[DFT (r2SCAN)] C15 Mo2Zr (Fd-3m): unit-cell edge length a = 7.597 Å [expt.: a = 7.61 Å (diffraction)]
[DFT (r2SCAN)] Ga3AgSr2Ge4 (C222), Ge-site Zn (Zn_{Ge}) (site 1 of 3), 1 in 12 (remark: doubtful: the k-mesh, or the interpolation on it, may be too coarse): unit-cell edge length a = 6.495 Å, b lattice parameter = 6.423 Å
[r2SCAN+rVV10] MoTiSe2Te2 (P3m1), Se-site As (As_{Se}) (next to 3 Ti), 1 in 8: unit-cell edge length a = 3.515 Å, doped-site bond distance d_avg, averaged over the 3 nearest neighbours = 2.495 Å, lattice volume change on a per-atom basis = -0.751 %
[DFT (r2SCAN)] In2F3 (C2/m): unit-cell edge length a = 15.19 Å, b lattice parameter = 4.284 Å, c-axis lattice parameter = 5.997 Å, ρ = 5.291 g cm⁻³, avg. NN distance rNN = 2.226 Å, angle between the a and c axes of the conventional cell = 112.8 deg
[DFT (r2SCAN)] Ba2Ag2SeTeF2 (P4mm), S substituting for Te, 1 in 4: unit-cell edge length a = 4.420 Å, c-axis lattice parameter = 9.541 Å, doped-site bond distance d_avg, averaged over the 4 nearest neighbours = 2.718 Å, lattice volume change on a per-atom basis = -2.057 %
[DFT (r2SCAN)] Al3W (C2/m), W-site Zr (Zr_{W}) (11-fold site), 25% Zr: unit-cell edge length a = 16.58 Å, b lattice parameter = 3.669 Å, c-axis lattice parameter = 8.402 Å, doped-site bond distance d_avg, averaged over the 11 nearest neighbours = 2.857 Å, lattice volume change on a per-atom basis = 4.096 %
[DFT (r2SCAN)] HfBa2S4 (P2_1/m), S-site As (As_{S}) (site 1 of 3), 1 in 16: unit-cell edge length a = 7.285 Å, b lattice parameter = 7.050 Å, c-axis lattice parameter = 8.899 Å, avg. dopant–NN distance = 2.580 Å, lattice volume change on a per-atom basis = 0.854 %
[DFT (r2SCAN)] GaPt7Ca2Si3 (I-4m2), Si-site Bi (Bi_{Si}) (5-fold site), 1 in 6: unit-cell edge length a = 4.061 Å, c-axis lattice parameter = 28.00 Å, doped-site bond distance d_avg, averaged over the 5 nearest neighbours = 2.686 Å, lattice volume change on a per-atom basis = 3.525 %